Calculated properties

Formula  Space group  Case  lab value  Method  Calculated minimum vertical band gap [eV]
ordered Si₀.₅Ge₀.₅  P-6m2  -  -  rSCAN  0.814
InGa₂P₃  Imm2  -  -  PBEsol  1.209
GaAlO₃  R3m  -  GaAlO3 (alloy, R-3c): band gap 6.45 eV (film, XPS energy-loss onset)  HSE06@PBE  3.645
Zn₆S₅Te  P3m1  -  -  PBE0  1.760
InGaN2  R-3m  -  In0.5Ga0.5N (alloy, wurtzite, P63mc): band gap 1.75 eV (film, 295 K, optical absorption)  rSCAN  0.952
ordered MoS₁.₂₅Se₀.₇₅  Pm  +1.6% biaxial strain in the (001) plane  -  GFN1-xTB (tight binding)  1.309
ordered Sc₀.₅In₀.₅N  P4/mmm  +1.2% uniaxial strain along [110]  -  GW (G0W0 from PBE)  1.072
GeI2  -  sheet  -  LDA  2.470